Computed values

| crystal | space group | system | method | remark | computed band-gap energy [eV] | measured |
|---|---|---|---|---|---|---|
| 27R-SiC | - | +3% uniaxial strain along [1-100], other dimensions held | PBEsol | - | 1.72 | unstrained SiC (6-layer polytype, P63mc): band gap = 3.02 eV (an indirect gap, less the exciton's binding energy, at 4.2 K, by photoluminescence) |
| ScAlN2 | P-4m2 | -1% biaxial strain in the (001) plane | evGW0@r²SCAN | - | 3.56 | - |
| TaNb3W2Zn2 | I4mm | - | HSE06 | - | 0.00 | - |
| Cs2KInBr4 | P2/m | - | HSE06 | - | 3.79 | - |
| LaMo2Si2C | P4/mmm | +2.4% uniaxial strain along [110], other dimensions held | HSE06 | - | 0.00 | - |
| Ti3Mo2Si2C7 | R3m | -1.5% biaxial strain in the (0001) plane | r²SCAN+rVV10 | - | 0.00 | - |
| InGaSe2I2 | Cm | -1.5% biaxial strain in the (010) plane | HISS | - | 2.37 | - |
| ordered Hg0.25Cd0.75Te | I-42m | - | LAK | - | 0.63 | Hg0.25Cd0.75Te (alloy, F-43m): optical gap = 1.03 eV (film, electrodeposited, annealed at 300 C, optical absorption) |
| Rb2CuBr3Cl | Amm2 | - | HSE06 | not the ground state | 1.98 | - |
| zinc-blende GaAs | F-43m | - | HSE06 | - | 1.43 | band gap = 1.4 eV (cubic, 298 K) |
| CSbO3 | R-3m | on the lattice of CBiO3 | HSE06+D3 | - | 2.54 | - |
| YSc2AlN4 | Pm | - | AM05 | - | 1.71 | - |
| InGa4As4Sb | Cm | - | HSE06 | - | 0.72 | - |
| Pb5S4Te | R-3m | +2% biaxial strain in the (11-20) plane | PBE0 | - | 1.37 | - |
| Mg3CdZn2S6 | P3m1 | - | LDA | - | 1.67 | - |
| Li2LaRhO4 | P2/m | - | M06-HF | - | 10.95 | - |